Q: What does LAK give for calcium wolframate in I4$_{1}$/a?
A: The cell parameter a is 5.264 angstrom and the c is 11.429 angstrom.
In experiments on it, a = 5.24, c = 11.38 Å (scheelite).

Task: estimate the MS2 result for cubic nickel disulphide.
Answer: cell parameter a 5.692 angstrom
Experimentally, NiS2 (Pa-3) has a = 5.677 Å (pyrite).

Q: What does optB88-vdW give for tetragonal CsAuBr3 perovskite in I4/mmm?
A: The cell parameter a is 7.751 angstrom and the c is 11.367 angstrom.
In experiments on it, a = 7.787 Å (tetragonal distorted perovskite, single crystal, 298 K, single-crystal X-ray diffraction).

Q: What does revPBE+D3 give for β-strontium carbodiimide?
A: The cell parameter a is 3.989 angstrom and the c is 15.351 angstrom.
As measured, it has a = 3.973, c = 15.028 Å (293 K, diffraction).

Task: estimate the HSE06+D3 result for double perovskite lanthanum magnesium titanate.
Answer: cell parameter a 5.494 angstrom, unit-cell edge length b 5.513 angstrom, c 9.506 angstrom and β 125.23 degrees
Experiment gives it a = 5.564 Å (powder XRD, on the paper's own axes).

Task: estimate the vdW-DF2 result for Eu$_{2}$ZnGe$_{2}$OS$_{6}$ in P-42$_{1}$m.
Answer: cell parameter a 9.637 angstrom and c 6.316 angstrom
As measured, it has a = 9.397, c = 6.159 Å (powder XRD).

Q: What does AM05 give for rock-salt silver monobromide in Fm-3m?
A: The cell parameter a is 5.706 angstrom.
In experiments on AgBr (Fm-3m), a = 5.767 Å (rock salt).

Task: estimate the AM05 result for fluorite-type lanthanum dihydride in Fm-3m.
Answer: cell parameter a 5.606 angstrom
In experiments on it, a = 5.658 Å (diffraction).

Q: What does r2SCAN0 give for A-type dipraseodymium trioxide in P-3m1?
A: The cell parameter a is 3.881 angstrom and the c is 6.060 angstrom.
When it is measured, a = 3.854, c = 6.007 Å (powder X-ray diffraction).

Q: What does vdW-DF3-opt2 give for thorium disilicide in P6/mmm?
A: The cell parameter a is 4.122 angstrom and the c is 4.140 angstrom.
Experimentally, it has a = 3.985, c = 4.22 Å (diffraction).

Task: estimate the DFT-PBEsol result for otavite (cadmium(II) carbonate).
Answer: cell parameter a 4.942 angstrom and c 16.185 angstrom
As measured, CdCO3 (R-3c) has a = 4.919, c = 16.289 Å (calcite structure, powder, 300 K, energy-dispersive XRD).

Q: What does r2SCAN+D3 give for LB4 in I4$_{1}$cd?
A: The cell parameter a is 9.397 angstrom and the c is 10.283 angstrom.
Measurements on it find a = 9.47, c = 10.26 Å (tetragonal).